Benchmark for Hg2SnSe4 (I-4)

### Lattice constant c
| source | value | notes |
|---|---|---|
| DFT (LDA) | 11.38 Å | calculated |
| experiment | 11.558 Å | - |
| experiment | 11.557 Å | thiogallate (defect chalcopyrite) |
| experiment | 11.55 Å | thiogallate (defect chalcopyrite) |

### Density
| source | value | notes |
|---|---|---|
| DFT (LDA) | 7.417 g/cm³ | calculated |
| optB86b-vdW | 6.98 g/cm³ | calculated |
| r2SCAN+rVV10 | 7.05 g/cm³ | calculated |
| HSEsol | 7.15 g/cm³ | calculated |
| DFT-r2SCAN | 6.83 g/cm³ | calculated |
| experiment | 7.03 g/cm³ | thiogallate (defect chalcopyrite) |

### Volume
| source | value | notes |
|---|---|---|
| HSEsol | 27.72 Å³/atom | calculated |
| r2SCAN+rVV10 | 28.12 Å³/atom | calculated |
| RPBE | 32.77 Å³/atom | calculated |
| PET-OMAD-S (machine-learned potential) | 27.64 Å³/atom | calculated |
| DFT-r2SCAN | 29.01 Å³/atom | calculated |
| MACE-MPA-0+D3(BJ) (machine-learned potential) | 28.21 Å³/atom | calculated |
| optB86b-vdW | 28.41 Å³/atom | calculated |
| DFT (LDA) | 26.57 Å³/atom | calculated |
| DFT-PBEsol | 27.73 Å³/atom | calculated |
| experiment | 27.55 Å³/atom | diffraction |

### Lattice constant a
| source | value | notes |
|---|---|---|
| DFT (LDA) | 5.718 Å | calculated |
| experiment | 5.777 Å | diffraction |
| experiment | 5.779 Å | - |
| experiment | 5.78 Å | thiogallate (defect chalcopyrite) |